First-principles data

When Fe2CoMn3 (P2/m) (at 4 GPa) is calculated with BLYP, the net magnetization is 0.00 Bohr magnetons per atom.
When cubic Ba₂FeBiO₆ (Fm3̄m) is calculated with LAK (remark: not the ground state), the net magnetization is 0.33 Bohr magnetons per atom.
We ran r2SCAN meta-GGA on hexagonal CrSnO₂ (P6₃/mmc) (parallel spins) and found that its net magnetization is 0.75 Bohr magnetons per atom.
When monoclinic Fe₂Pd₂Ni₃ (C2/m) (+1.6% (001) biaxial strain) is calculated with r2SCAN meta-GGA, the net magnetization is 1.27 Bohr magnetons per atom.
As measured, unstrained CoPt (P4/mmm) has a net moment of 1.2 μB/atom. We ran PBEsol+SOC on L10 CoPt (P4/mmm) (uniaxial strain ε = -0.5% along [001]) and found that its net magnetization is 1.06 Bohr magnetons per atom.
When tetragonal TaCo (P4/mmm) (same cell size and shape as TaPd) is calculated with DFT-LDA, the net magnetization is 0.00 Bohr magnetons per atom.
We ran MN15-L on tetragonal CrPt₂In (P4/mmm) (-1.2% (001) biaxial strain) and found that its net magnetization is 0.00 Bohr magnetons per atom.
When tetragonal FeBiO₄ (I4₁/a) (3 GPa) is calculated with r2SCAN meta-GGA, the net magnetization is 0.50 Bohr magnetons per atom.
When tetragonal AgMn₂GaSe₄ (I4̄2m) is calculated with HSE06 hybrid DFT (remark: not the ground state), the net magnetization is 1.25 Bohr magnetons per atom.
We ran LDA (VWN) on trigonal V₂CrS₄Se₂ (P3m1) (+2.25% (0001) biaxial strain) and found that its net magnetization is 0.13 Bohr magnetons per atom.
We ran HSE03 on tetragonal Co₂Ag₂Ni (I4mm) and found that its net magnetization is 0.93 Bohr magnetons per atom.
When La2NiO4 (I4/mmm) (+3.6% shear strain between [100] and [001]) is calculated with GGA-PBEsol (remark: not the ground state), the net magnetization is 0.07 Bohr magnetons per atom.
When tetragonal CaFe₂Si₂ (I4/mmm) (uniaxial strain ε = -1% along [001]) is calculated with DFT-LDA, the net magnetization is 0.00 Bohr magnetons per atom.
When monoclinic Pt₁₀NiPd (Cm) is calculated with r2SCAN meta-GGA (remark: doubtful), the net magnetization is 0.16 Bohr magnetons per atom.
We ran MS-PBEl on hexagonal ReCoGe (P6̄2m) and found that its net magnetization is 0.25 Bohr magnetons per atom.
We ran AM05 on FeRh2In (P4/mmm) (spins parallel) and found that its net magnetization is 1.05 Bohr magnetons per atom.